When ordered In0.5Al0.5N (R-3m) is calculated with GGA-PBE, the volume is 10.8 Å³/atom. We ran r2SCAN+D3(BJ) on cubic GaAs and found that its volume is 22.6 Å³/atom. In experiments on it, the volume is 22.59 Å³/atom (diffraction). We ran RPBE on C (Fd-3m) and found that its volume is 5.8 Å³/atom. When it is measured, the volume is 5.67 Å³/atom (diffraction). We ran GGA-PBEsol on face-centered cubic Ag (under biaxial strain of +0.75% in the (001) plane) and found that its volume is 16.7 Å³/atom. Measurements on unstrained Ag (Fm-3m) find a volume of 17.05 Å³/atom (293 K, diffraction). We ran PET-MAD-S 1.6+D3(BJ) (machine-learned potential) on Al2NP (R3m) (-0.8% biaxial strain in the (0001) plane) and found that its volume is 14.5 Å³/atom. When ordered Sc0.5Al0.5N (P-4m2) (under biaxial strain of +1.5% in the (100) plane) is calculated with PET-OMat-S (machine-learned potential), the volume is 12.8 Å³/atom. We ran GGA-PBEsol on NbSiC2 (R3m) and found that its volume is 12.1 Å³/atom. We ran GGA-PBE on ZnGeN2 (R-3m) and found that its volume is 10.0 Å³/atom. Measurements on ZnGeN2 (Pna21) find a volume of 11.40 Å³/atom (diffraction). When cubic AlN (F-43m) is calculated with GGA-PBEsol, the volume is 10.5 Å³/atom. Measurements on AlN (P63mc) find a volume of 10.43 Å³/atom (diffraction). We ran rev-vdW-DF2 on SrAlSiH (P3m1) and found that its volume is 18.9 Å³/atom. When HfSiC2 (P-4m2) is calculated with GGA-PBEsol, the volume is 13.0 Å³/atom. We ran GGA-PBEsol on Nb2Hf2C3 (I4/mmm) and found that its volume is 13.1 Å³/atom. We ran LAK on NbMo (Pm-3m) and found that its volume is 17.6 Å³/atom. When wurtzite AlP (P63mc) is calculated with PET-OMat-S (machine-learned potential), the volume is 20.9 Å³/atom. We ran PET-OMAD-S (machine-learned potential) on Ga2NP (P3m1) and found that its volume is 15.5 Å³/atom. When KI (Fm-3m) (at 2 GPa) is calculated with RPBE, the volume is 43.2 Å³/atom. In experiments on KI (Fm-3m) at ambient pressure, the volume is 44.09 Å³/atom (diffraction). When Al4P3As (P-4m2) is calculated with GFN1-xTB (tight binding), the volume is 21.5 Å³/atom. We ran MEAM (force field) on hcp Li (P63/mmc) and found that its volume is 21.3 Å³/atom. Experimentally, Li (P63/mmc) has a volume of 21.34 Å³/atom (78 K, diffraction). When ordered Ga0.5Al0.5As (R-3m) is calculated with LDA, the volume is 18.1 Å³/atom. We ran PET-OMat-S (machine-learned potential) on rock-salt HfC and found that its volume is 12.5 Å³/atom. We ran PET-OMAD-S (machine-learned potential) on CdAlGaS4 (I-4) and found that its volume is 22.1 Å³/atom. When TaTi3C4 (Pm-3m) is calculated with GGA-PBE, the volume is 10.5 Å³/atom. When ordered Hf0.5Zr0.5N (P-6m2) is calculated with GGA-PBEsol, the volume is 11.6 Å³/atom. We ran GGA-PBEsol on ScB3N4 (P-43m) and found that its volume is 7.7 Å³/atom.